We ran PET-OMAD-S (machine-learned potential) on Pd4Ag (Immm) and found that its formation energy is 0.00 eV atom⁻¹.
When Ta2AuAl (P4/mmm, tetragonal) is calculated with WC (remark: doubtful: it includes the strain energy of another functional's geometry), the formation energy is -0.18 eV atom⁻¹.
Measurements on Ag3AuSe2 (I4132) find a formation enthalpy of -77.17 kJ/mol (powder, 298.15 K, EMF of solid-state galvanic cells). When fischesserite Ag3AuSe2 is calculated with WC (remark: doubtful: it includes the strain energy of another functional's geometry), the formation energy is 0.02 eV atom⁻¹.
We ran MS-PBEl on ZrPtSSe3 (Cm, monoclinic) (remark: doubtful: it includes the strain energy of another functional's geometry) and found that its formation energy is -0.81 eV atom⁻¹.
We ran r2SCAN on YNiIn (P-62m, hexagonal) and found that its formation energy is -0.56 eV atom⁻¹.
We ran r2SCAN on HfZn3Ga3 (R-3m, rhombohedral) and found that its formation energy is -0.19 eV atom⁻¹.
We ran vdW-DF-C09 on Zr4Nb2Fe3Zn3 (C2/m, monoclinic) (remark: doubtful: it includes the strain energy of another functional's geometry) and found that its formation energy is -0.16 eV atom⁻¹.
We ran MACE-MPA-0 (machine-learned potential) on BaMgCuAs2 (I-4m2, tetragonal) and found that its formation energy is -0.68 eV atom⁻¹.
We ran r2SCAN on CuCoSnSe4 (Imma, orthorhombic) and found that its formation energy is -0.36 eV atom⁻¹.
When In4AlP2Sb3 (Cm, monoclinic) is calculated with r2SCAN, the formation energy is -0.28 eV atom⁻¹.
When Ti2Rh8ZnIn3Ga2 (I4/mmm, tetragonal) is calculated with PBEsol, the formation energy is -0.63 eV atom⁻¹.
We ran HSE06 on Sc4Pt2AgZn (R-3m, rhombohedral) (remark: doubtful: it includes the strain energy of another functional's geometry) and found that its formation energy is -0.90 eV atom⁻¹.
We ran r2SCAN on Li6Zn5Sn (Immm, orthorhombic) and found that its formation energy is -0.17 eV atom⁻¹.
When Hf2VTe6 (C2/m, monoclinic) is calculated with r2SCAN+D3(BJ) (remark: doubtful: it includes the strain energy of another functional's geometry), the formation energy is -0.71 eV atom⁻¹.
When Fe6GaGe (Fm-3m) is calculated with r2SCAN, the formation energy is -0.11 eV atom⁻¹.
When CaMgLa4Se5S (Pm, monoclinic) is calculated with MS-PBEl, the formation energy is -1.87 eV atom⁻¹.
We ran HSE06 on Ti5Pd (P4/mmm, tetragonal) (remark: doubtful: it includes the strain energy of another functional's geometry) and found that its formation energy is -0.20 eV atom⁻¹.
When Al3InGa4P6Sb2 (Pm) is calculated with PET-OMat-S (machine-learned potential), the formation energy is -0.35 eV atom⁻¹.
When HfTiAsP (P-6m2, hexagonal) is calculated with LAK (remark: doubtful: it includes the strain energy of another functional's geometry), the formation energy is -1.15 eV atom⁻¹.
When Mg4Pt2GaGe (P-6m2) is calculated with r2SCAN+rVV10, the formation energy is -0.65 eV atom⁻¹.
When Sc2IrCrO8 (Cmmm, orthorhombic) is calculated with LDA (remark: doubtful: it includes the strain energy of another functional's geometry), the formation energy is -2.46 eV atom⁻¹.
We ran PET-MAD-S 1.6 (machine-learned potential) on Pt2GeBi (Pbcm) and found that its formation energy is -0.35 eV atom⁻¹.
We ran r2SCAN on Ti8Ir2Ga (C2/m, monoclinic) and found that its formation energy is -0.52 eV atom⁻¹.
When Ru5Rh3Pt2 (P3m1) is calculated with HSE06, the formation energy is 0.02 eV atom⁻¹.
When Cd3Zn4Te7 (R3m, rhombohedral) is calculated with SevenNet-l3i5 (machine-learned potential), the formation energy is -0.46 eV atom⁻¹.
We ran r2SCAN+D3(BJ) on a sheet of Li2RuBr6 (P-31m) (1 layer) and found that its formation energy is -1.11 eV atom⁻¹.
We ran PBEsol on In3Au2Sb3P2 (C2/m, monoclinic) and found that its formation energy is 0.00 eV atom⁻¹.
When La3AuS6 (P-1, triclinic) is calculated with SevenNet-0 (machine-learned potential), the formation energy is -1.61 eV atom⁻¹.
When a sheet of TaNbAgS4 (P3m1) (1 layer) is calculated with HSE06+D3(BJ) (remark: doubtful: it includes the strain energy of another functional's geometry), the formation energy is -1.06 eV atom⁻¹.
When Ti4TaRu (C2/m, monoclinic) is calculated with PBEsol, the formation energy is -0.25 eV atom⁻¹.
When Pt2PdSe6 (P-31m, trigonal) is calculated with r2SCAN+D3(BJ), the formation energy is -0.40 eV atom⁻¹.
We ran HSE06 on Pt4NiPd3Au4Ga4 (I4mm, tetragonal) and found that its formation energy is -0.49 eV atom⁻¹.